Q: What does MACE-MPA-0 (machine-learned potential) give for YAl3N4 (C2/m)?
A: The volume is 12 Å³/atom.

Q: What does PBEsol give for Li3Cd (Fm-3m) (+1.5% uniaxial strain along [111])?
A: The volume is 18 Å³/atom.

Q: What does HSE06@PBE give for SnSiO4 (P2) (-2% uniaxial strain along [010])?
A: The calculated smallest direct gap is 4.017 eV.

Task: estimate the LDA result for MgZn2O3 (Cmc2_1) (+1.6% uniaxial strain along [010], other dimensions held).
Answer: calculated band gap 1.3 eV
When MgZn2O3 (alloy, P63mc) is measured, the band gap is 3.99 eV (film, optical transmission).